First-principles data

When LiZnN [F-43m] is calculated with HSE06, the calculated electronic band gap is 1.90 eV. Experiment gives it a band gap of 1.91 eV (at an unstated temperature). When BaSc$_3$InON [P4/nmm] is calculated with r2SCAN, the average volume per atom is 20.2 Å³ per atom. When Ni$_7$Ir$_3$ [C2/m] is calculated with r2SCAN, the total magnetic moment per atom is 0.81 μ_B/atom. We ran HSE06 on PdPtS$_2$ [P4$_2$/m] and found that its calculated electronic band gap is 0.89 eV. We ran r2SCAN+rVV10 on Na$_2$Ge$_2$Se$_5$ [Cmcm] and found that its total magnetic moment per atom is 0.00 μ_B/atom. When Bi4Si3O12 [I-43d] is calculated with DD-r2SCANH with spin-orbit coupling, the calculated electronic band gap is 5.82 eV. Experimentally, it has an optical gap of 4.35 eV (single crystal, transmission cut-off wavelength). We ran r2SCAN on PtCu$_8$ [P$\bar{1}$] and found that its volumetric mass density is 10.86 g/cm3, its formation energy with respect to competing phases is 13 meV atom⁻¹, its E$_{coh}$ is 4.16 eV per atom and its density of states at the Fermi level is 0.31 per eV per atom. We ran the study of a defect (r2SCAN, against HSE06's band edges) on the H interstitial ($\mathrm{H_{i}}$) in ordered In$_{0.5}$Al$_{0.5}$Sb [I$\bar{4}$2d] and found that its formation energy of the defect with the Fermi level at mid-gap, under growth conditions that favour it is 1.90 eV. We ran r2SCAN+rVV10 on a (210)-oriented WOTe$_7$Cl$_5$ surface [Pcca] and found that its VBM depth below vacuum is 5.33 eV. When K$_3$Pt$_3$Si$_2$Bi [P$\bar{6}$2m] is calculated with PBEsol, the average volume per atom is 21.6 Å³ per atom. When the (001) surface of alpha-MoSi2 [I4/mmm] (sites: 2) is calculated with the study of adsorption in the RPA (on RPBE's orbitals and structures), the RPA energy of CO bound to a single surface atom minus that at its lowest-energy other site is 0.03 eV. When Al2GaInP4 [Pmn21, No. 31] is calculated with HSE06, the calculated electronic band gap is 2.20 eV. When Tm$_2$GaSiSe$_4$ [P$\bar{3}$m1] is calculated with HSE06 (remark: 4f levels left out), the calculated electronic band gap is 1.34 eV. When Mg$_4$ZnGa$_{10}$Sn$_5$N$_{20}$H [P1] (non-spin-polarized) is calculated with r2SCAN, the calculated electronic band gap is 0.00 eV. When a (201)-oriented Mg$_2$IrH$_5$ surface [P4/nmm] is calculated with r2SCAN, the surface energy is 0.63 J/m2. We ran r2SCAN on CaAlRhO4 [Pnma] and found that its average volume per atom is 10.2 Å³ per atom. When a neutral N vacancy in HfTi5N5 [C2/m] is calculated with r2SCAN, the ΔM$_{tot}$ per vacancy is 0.28 μB. When a (101)-oriented Cs$_{15}$CuPd$_8$I$_{16}$Cl$_{32}$ surface [Cm] is calculated with r2SCAN, the surface energy is 0.11 J/m2. We ran HSEsol on BeAlGeN$_3$ [P2$_1$] and found that its ΔE$_f$ is -1.04 eV per atom. We ran the study of a defect (r2SCAN+rVV10, against HSE06's band edges) on In on Sn's site in HfSnO3 [P21/c] and found that its formation energy of the defect with the Fermi level at mid-gap, under growth conditions that favour it is 0.49 eV. When PtW$_2$N$_3$ [P$\bar{6}$m2] is calculated with a learned potential, on a structure that the potential relaxed and DFT didn't, the volume after relaxation with a machine-learning interatomic potential instead of DFT is 10.88 Å³ per atom, the E$_f$ (MLIP energy and geometry, not DFT-relaxed) is -0.304 eV per atom and the energy relative to competing phases from a machine-learning potential, on a geometry optimized with the potential but not with DFT is 29 meV atom⁻¹. We ran r2SCAN+rVV10 on NaY$_2$O$_2$ [I4/mmm] and found that its average volume per atom is 24.7 Å³ per atom. When Hf5Rh2In4 [Pbam] is calculated with r2SCAN, the total magnetic moment per atom is 0.00 μ_B/atom. We ran HSE06 on LiFeO$_2$ [Pnma] and found that its calculated direct gap E$_g$^dir is 2.95 eV, its volumetric mass density is 4.46 g/cm3 and its formation energy with respect to competing phases is 35 meV atom⁻¹. When LiFeO2 (cubic, Fm-3m) is measured, the density is 4.368 g/cm³ (single crystal).